Calculated properties

With GGA-PBEsol, we obtain for Ga₄InN₅ [Immm] an atomic volume of 10.1 Å³ per atom. With N12, we obtain for Nb6Cr [C2/m] an atomic volume of 16.8 Å³ per atom. Calculations on NaLi₃Te₂ [P4̄m2] with PBEsol+D3 yield an atomic volume of 24.0 Å³ per atom. With BEEF-vdW, we obtain for gallium(III) antimonide [R3̄m] (+1% uniaxial strain along [0001]) an atomic volume of 31.2 Å³ per atom. With PET-OMAD-S (machine-learned potential), we obtain for HgZnSe₂ [R3m] an atomic volume of 25.4 Å³ per atom. With GGA-PBEsol, we obtain for cesium strontium iodide [Cmcm] an atomic volume of 45.8 Å³ per atom. With CHGNet 0.3.0 (machine-learned potential), we obtain for MgHg₄S₄Se [R3m] (+1.6% biaxial strain in the (0001) plane) an atomic volume of 27.3 Å³ per atom. With GGA-PBEsol, we obtain for B20 cobalt monosilicide an atomic volume of 10.5 Å³ per atom. With rigid-ion Morse (force field), we obtain for Mg₂ZnO₃ [I4/mmm] (at 8 GPa) an atomic volume of 9.0 Å³ per atom. Calculations on α-aluminum trifluoride with r²SCAN yield an atomic volume of 10.7 Å³ per atom. When it is measured, the volume is 10.92 Å³/atom (diffraction). Calculations on Sr2FeH6 [Fm-3m] with DFT-LDA yield an atomic volume of 10.7 Å³ per atom. Calculations on Cs₃RbNa₂P₂ [P3m1] with r²SCAN yield an atomic volume of 37.9 Å³ per atom. Calculations on MgZn₄HgO₆ [C2] with BEEF-vdW yield an atomic volume of 11.2 Å³ per atom. Calculations on rock-salt zinc monoxide [Fm3̄m] (-0.75% uniaxial strain along [001]) with r²SCAN yield an atomic volume of 9.8 Å³ per atom. Measurements on unstrained ZnO (P63mc) find a volume of 11.90 Å³/atom (293 K, diffraction). Calculations on CaMgIn [P4/nmm] (at 3 GPa) with r²SCAN+SOC yield an atomic volume of 26.0 Å³ per atom. Calculations on TaPd [P4/nmm] (+1.5% biaxial strain in the (001) plane) with GGA-PBEsol yield an atomic volume of 16.3 Å³ per atom.